DFT results

## epsilon-hafnium dihydride
GGA-PBEsol results
remark: without LO-TO splitting
highest optical phonon frequency at Γ: 1388 cm^-1

## dinickel boride (I4/mcm, No. 140)
r2SCAN+rVV10 results
ρλ along the c-axis: 5.870 10⁻¹⁶ Ω m²

## Nb-Mo compound NbMo (Cmme, No. 67)
GGA-PBEsol results
volume: 16.3 Å³ per atom

## stishovite (silica), +2% uniaxial strain along [100], other dimensions held
GW (G₀W₀@PBE) results
computed direct band gap: 8.064 eV
expt.: unstrained SiO2 (P42/mnm): optical gap = 8.75 eV (single crystal, 290 K, optical absorption threshold)

## rutile SnO2 (P42/mnm), -3% biaxial strain in the (001) plane, other dimensions held
GGA-PBE results
computed direct band gap: 1.215 eV
expt.: unstrained SnO2 (P42/mnm): band gap = 3.6 eV (bulk)

## Ti-W-Mo-Ni compound TiWMoNi (F-43m, No. 216)
GGA-PBEsol results
remark: without LO-TO splitting
highest optical phonon frequency at Γ: 255 cm^-1

## diamond (carbon), +0.8% biaxial strain in the (001) plane
SCC-DFTB (tight binding) results
electron band mass: 0.38 m_0
expt.: unstrained C (diamond, Fd-3m): electron mass = 0.386 m_e (single crystal, conductivity, time-resolved cyclotron resonance)

## MgTe2 (Pa-3), on the lattice of RuTe2
GGA-PBEsol results
remark: doubtful: the gap is so narrow that the bands may be crossed or inverted
computed Eg: 0.08 eV

## TiMoN2 (titanium molybdenum nitride) (Imm2, No. 44), -0.8% biaxial strain in the (001) plane
GGA-PBEsol results
computed Eg: 0.00 eV

## TaCuNiAl (P4mm)
SevenNet-0 (machine-learned potential) results
remark: doubtful: it relaxed to a cell whose proportions differ from the given one's by over 8%
elastic modulus C44: 75.94 GPa
Poisson's ratio (Hill): 0.363

## Al2BN3 (I-4m2, No. 119)
GGA-PBEsol results
lowest zone-centre optic mode frequency (negative when imaginary): 260.2 cm^-1
direction-averaged lattice contribution to the thermal conductivity at 300 K: 56.40 W/(m K)
basal-plane (⊥ c) lattice thermal conductivity at T = 300 K: 63.59 W/(m K)
isotropic average of the lattice thermal conductivity tensor at 300 K in the absence of isotopic disorder: 56.93 W/(m K)

## AlB2-type yttrium diboride, -1.5% biaxial strain in the (10-10) plane
WC results
density of electronic states g(E) within roughly 0.2 eV on either side of the Fermi level: 0.328 states/eV per atom
mean carrier speed at the Fermi energy: 5.930 10⁵ m/s
ΔE vs. the undeformed cell: 7.494 meV per atom
mean in-plane normal stress in the tension-positive convention: -6.736 GPa

## Ir-Cu-Al compound IrCuAl (P3m1, No. 156)
r²SCAN results
lowest zone-centre optic mode frequency (negative when imaginary): 94.14 cm^-1
phonon-limited in-plane resistivity ρab at 300 K: 16.45 uOhm cm
c-axis resistivity due to electron-phonon scattering at 300 K: 18.14 uOhm cm
electron-phonon coupling constant λ: 0.464
electronic mean free path ℓ at 300 K: 6.908 nm

## AlB2-type niobium diboride (P6/mmm, No. 191), +1% uniaxial strain along [11-20]
LDA results
density of electronic states g(E) within roughly 0.2 eV on either side of the Fermi level: 0.335 states/eV per atom
mean carrier speed at the Fermi energy: 8.215 10⁵ m/s

## YScN2 (yttrium scandium nitride) (P3m1, No. 156)
GGA-PBE results
mh* (harmonic average over directions): 0.451 m_0

## WC-type tantalum arsenide
r²SCAN results
remark: doubtful
electron-phonon resistivity at 300 K: 23.8 uOhm cm
expt.: TaAs (I41md): resistivity = 35 μΩ cm (single crystal, 300 K)

## TiTaW2 (P4/mmm)
PET-OMAD-S (machine-learned potential) results
lowest zone-centre optic mode frequency (negative when imaginary): 102.3 cm^-1

## hafnium (Fm-3m, No. 225)
PET-OMAD-S (machine-learned potential) results
G_Hill: 29.96 GPa
polycrystalline Young's modulus (Hill): 82.40 GPa
elastic modulus C11: 124.8 GPa
elastic modulus C12: 102.7 GPa
elastic modulus C44: 56.90 GPa
Poisson's ratio (Hill): 0.375
expt.: Hf (hcp, P63/mmc): shear modulus = 56 GPa, Poisson's ratio = 0.289; Hf (hexagonal, P63/mmc): Young's modulus = 138 GPa (298 K)

## CaAl2Si2-type As2BaMg2 (P-3m1, No. 164)
GW (G₀W₀@PBE) results
computed Eg: 1.68 eV

## beta-AgLi (Pm-3m, No. 221)
GGA-PBEsol results
electron-phonon coupling constant λ: 0.398
electronic mean free path ℓ at 300 K: 14.47 nm

## La2PTe (P4/mmm, No. 123)
optB88-vdW results
remark: doubtful
density of electronic states g(E) within roughly 0.4 eV on either side of the Fermi level: 0.386 states/eV per atom

## cubic magnesium stannide, on the lattice of Mg2Pb
LDA results
lowest zone-centre optic mode frequency (negative when imaginary): 183.6 cm^-1

## LaLuV2O8 (lanthanum lutetium vanadium oxide) (I-4m2, No. 119)
GGA-PBEsol results
volume: 13.8 Å³ per atom

## fluorite-type PtAl2 (Fm-3m)
r²SCAN results
electron-phonon coupling constant λ: 0.432
electronic mean free path ℓ at 300 K: 13.21 nm